* liberite (Li2BeSiO4): r2SCAN meta-GGA volume per atom 8.8 Å^3/atom [experiment: volume 8.88 Å³/atom (diffraction)]